First-principles data

When dipotassium acetylide (Pnma) is calculated with r²SCAN, the magnetic moment per atom is 0.0 μB/atom.
We ran r²SCAN on Rb<sub>2</sub>KBF<sub>6</sub> (Fm-3m) and found that its centroid of the occupied Rb p-projected density of states is -7.39 eV and its offset of the lower fluorine p-band edge above the upper rubidium p-band edge is 2.63 eV.
We ran GGA-PBE on UPt3Be2 (P6/mmm) and found that its cell volume per atom is 15 A^3/atom.
We ran r2SCAN+U on barium nickel trioxide (Pm-3m) and found that its density is 6.50 g/cm³, its E<sub>hull</sub> (compound itself excluded from the hull) is 225 meV/atom and its density of states at the Fermi level is 0.55 per eV per atom.
When KVTe<sub>2</sub> (R-3m) is calculated with GGA-PBE, the density is 4.79 g/cm³, the E<sub>hull</sub> (compound itself excluded from the hull) is 22 meV/atom, the atomisation energy per atom is 3.35 eV/atom and the density of states at the Fermi level is 1.13 per eV per atom.
When V<sub>7</sub>O<sub>8</sub> (P-1) is calculated with r2SCAN+U, the density is 5.21 g/cm³.
When ZrIBr (Pmma) is calculated with HSE06, the theoretical smallest direct gap is 0.97 eV.
When arsenolite (As2O3) (Fd-3m) is calculated with HSE06, the theoretical smallest direct gap is 5.47 eV. As measured, As2O3 (Fd-3m) has a band gap of 4.0 eV (senarmontite type).
We ran r²SCAN on U2OsC3 (Immm) and found that its largest local moment is 1.04 μB, its μ_0M_s is 0.00 T, its magnitude of the spin polarization at the Fermi level is 0.0 % and its energy of the lowest non-ferromagnetic order relative to the ferromagnetic state is -24 meV per magnetic atom.
When Cd<sub>2</sub>P<sub>3</sub>Cl (C2/c) is calculated with r²SCAN, the density is 4.32 g/cm³, the E<sub>hull</sub> (compound itself excluded from the hull) is 2 meV/atom and the atomisation energy per atom is 2.76 eV/atom.
When La5Pt2In4 (Pbam) is calculated with r²SCAN, the density is 8.34 g/cm³, the E<sub>hull</sub> (compound itself excluded from the hull) is -1 meV/atom, the atomisation energy per atom is 4.61 eV/atom and the density of states at the Fermi level is 0.64 per eV per atom.
We ran r²SCAN on copper sulphate (Cmcm) (metal: Li, role: cathode) and found that its mean discharge potential against lithium with a lower cut-off of 1.5 V is 2.10 V, its specific capacity for lithium down to 1.5 V is 1679 mAh/g and its ΔV/V (Li half-cell, discharged to 1.5 V) is 130 %.
We ran r2SCAN+U+rVV10 on Cs<sub>2</sub>CoO<sub>3</sub> (Cmcm) and found that its cell volume per atom is 22 A^3/atom.
We ran r²SCAN on ThVN<sub>3</sub> (R3c) and found that its density is 9.07 g/cm³, its E<sub>hull</sub> (compound itself excluded from the hull) is 5 meV/atom and its atomisation energy per atom is 6.48 eV/atom.
When SmRu<sub>2</sub>SiN (Cmcm) is calculated with GGA-PBE, the formation energy is -0.8 eV/atom.
When manganese thiophosphate (C2/m) is calculated with r²SCAN, the largest local moment is 4.36 μB, the μ_0M_s is 0.00 T and the energy of the lowest non-ferromagnetic order relative to the ferromagnetic state is -54 meV per magnetic atom. Experiment gives it an ordered moment of 4.43 μB (monoclinic layered, antiferromagnetic, for Mn, neutron powder diffraction).
When Ra<sub>3</sub>(O<sub>2</sub>)F<sub>4</sub> (Immm) is calculated with r2SCAN+rVV10, the formation energy is -3.3 eV/atom.
We ran r2SCAN+U on LiCrVO<sub>4</sub> (Imma) (remark: the magnetic order is undecided) and found that its magnetic moment per atom is 0.0 μB/atom.
When Sc<sub>5</sub>Cl<sub>4</sub>F<sub>11</sub> (P4/mmm) is calculated with r²SCAN, the theoretical bandgap is 4.4 eV.
When CoRhF<sub>6</sub> (R-3) (without spin polarization) is calculated with r²SCAN, the rigidity modulus is 53 GPa and the modulus of elasticity is 130 GPa.
We ran r²SCAN on Sr<sub>2</sub>Ir<sub>3</sub>Be (P6<sub>3</sub>/mmc) and found that its cell volume per atom is 18 A^3/atom.
We ran an optimally tuned hybrid (PBE-based) on Ca4SeS3 (P2/c) and found that its short-range HFX fraction α<sub>SR</sub> (tuned) is 36.9 % and its spread of the Wannier function used for tuning is 2.09 Å².
We ran GGA-PBE on Ni<sub>2</sub>PdPt (I4/mmm) and found that its formation energy is 0.0 eV/atom.
We ran r2SCAN+U on CuNiF<sub>5</sub> (C2/c) and found that its magnetic moment per atom is 0.0 μB/atom.